Computed values

## thiospinel Sc2FeS4
r²SCAN results
mean atomic volume: 20.7 Å3/atom
experiment: volume = 20.68 Å³/atom (diffraction)

## La3Mg2Au2Si4 [Immm]
r²SCAN results
mean atomic volume: 22.6 Å3/atom

## Dy4O4Se3 [Amm2]
r²SCAN results
mean atomic volume: 17.9 Å3/atom

## MnBe2BaCl8 [R-3]
r2SCAN+U results
mean atomic volume: 22.3 Å3/atom